{"compound": "ZrHfCl₈", "space_group": "P2", "method": "PBE+D3(BJ)", "remark": "doubtful", "harmonic average of the effective mass of holes over crystal directions [m_0]": 2.105}
{"compound": "SnHfS₂Te₂", "space_group": "Pm", "system": "sheet, 1-layer", "method": "PBE+D3(BJ)", "near-Fermi-level density of states (DOS, window half-width ≈ 0.2 eV) [states/eV per atom]": 0.238}
{"compound": "SnHfS₄", "space_group": "Pc", "method": "MACE-MPA-0 (machine-learned potential)", "lowest zone-centre optic mode frequency (negative when imaginary) [cm-1]": 56.81}
{"compound": "alpha-SnO", "system": "sheet, 2L", "method": "DFT (LDA)", "computed direct gap Eg,dir [eV]": 2.030, "observed": "bulk SnO (P4/nmm): smallest direct gap 2.27 eV"}
{"compound": "Rb₂MgCaF₆", "space_group": "Fm3̄m", "method": "PBE+D3", "remark": "doubtful: the cell and its end members may not have kept one structure", "E_mix (ref. MgRbF₃ and CaRbF₃, both Pm3̄m) [meV per atom]": -12.10}
{"compound": "HgCd₄SSe₄", "space_group": "R3m", "method": "DFT (PBEsol)", "lowest zone-centre optic mode frequency (negative when imaginary) [cm-1]": 19.11}
{"compound": "zinc-blende InAs", "space_group": "F-43m", "system": "(110) surface, 6.6 Å film", "method": "DFT (LDA)", "ionisation energy [eV]": 5.04, "observed": "ionisation energy 5.42 eV ((110) face)"}
{"compound": "BiSbSe₃", "system": "sheet", "method": "hybrid DFT (HSE06)", "computed bandgap [eV]": 1.11}
{"compound": "Al₃GaO₆", "space_group": "R3", "method": "HSE03", "computed largest eigenvalue gap in the neighborhood of the Fermi level [eV]": 6.845, "computed HOMO-LUMO gap [eV]": 6.845, "observed": "Al3GaO6 (alloy, R-3c): band gap 7.88 eV (film, XPS energy-loss onset)"}
{"compound": "Zn₂CaP₂", "space_group": "P1̄", "system": "neutral phosphorus vacancy, (101̄0) biaxial strain ε = +1.5%, 30-atom cell, relative to the pure elements", "method": "DFT (PBEsol)", "energy of formation [eV]": 2.96}
{"compound": "WC-type VN", "system": "(112̄0) slab, 8.2 Å thick", "method": "DFT (PBE)", "average distance from each atom to its closest neighbor [angstrom]": 1.996, "geometric slab thickness excluding atomic radii [angstrom]": 6.656, "separation of the closest pair of atoms [angstrom]": 1.903}
{"compound": "CoFeBeSi", "space_group": "F4̄3m", "system": "(110) slab, 5.6 Å thick", "method": "DFT (PBEsol)", "remark": "doubtful", "work function [eV]": 5.03}